DFT results

Task: estimate the optB86b-vdW result for AlB2-type MnB2 [P6/mmm].
Answer: a 2.993 Å and unit-cell edge length c 2.943 Å
In experiments on it, a = 3.006, c = 3.037 Å (powder X-ray diffraction).

Task: estimate the revPBE+D3 result for kotoite-type trinickel diborate (remark: D3 may have made this false).
Answer: ΔEf -1.34 eV per atom

Q: What does r2SCANh give for BaSn5 [P6/mmm]?
A: The volume is 29.9 Å³ per atom.

Q: What does HISS give for antifluorite dimagnesium germanide [Fm-3m] (on the r2SCAN structure)?
A: The calculated smallest valence-to-conduction band separation at the same k-point is 2.08 eV.
When it is measured, the smallest direct gap is 1.64 eV.

Q: What does HSE06+D3 give for perovskite KNiF3 [Pm-3m]?
A: The bulk elastic modulus is 88 GPa.
As measured, it has a bulk modulus of 85 GPa (from the measured elastic constants of Rousseau et al. 1974).

Task: estimate the vdW-DF2 result for terbium manganite (TbMnO3) [Pnma].
Answer: ΔEf -2.98 eV per atom

Q: What does CAM-B3LYP give for thallium bismuth disulfide (TlBiS2) [R-3m] (on the r2SCAN+rVV10 structure)?
A: The calculated bandgap is 3.10 eV.
In the lab, it shows a band gap of 0.4 eV.

Q: What does PBE0 give for MoPt2-type VPt2 [Immm]?
A: The volume is 14.7 Å³ per atom.
In the lab, it shows a volume of 14.39 Å³/atom (diffraction).

Q: What does PBEsol-1/2 give for Gd(NO3)(OH)2 [P2_1] (on the r2SCAN+rVV10 structure)?
A: The calculated bandgap is 3.92 eV.

Task: estimate the PBEsol result for half-Heusler titanium cobalt antimonide.
Answer: vL 5.89 km s⁻¹, shear-wave speed 3.27 km s⁻¹ and Debye temp. 426 K
As measured, it has a longitudinal speed of sound of 5.691 km/s (half-Heusler, ceramic), a transverse speed of sound of 3.23 km/s (half-Heusler, ceramic) and a Debye temperature of 416 K (polycrystal, from elastic constants, from speeds of sound).

Q: What does HSEsol give for alpha-divanadium pentoxide?
A: The volume is 12.7 Å³ per atom.
When it is measured, the volume is 12.65 Å³/atom (diffraction).

Task: estimate the LAK result for sodium trifluoromanganate (NaMnF3) [Pnma].
Answer: a 5.737 Å, b 7.955 Å and unit-cell edge length c 5.477 Å
As measured, it has a = 5.747, b = 8.004, c = 5.548 Å (diffraction, on the paper's own axes).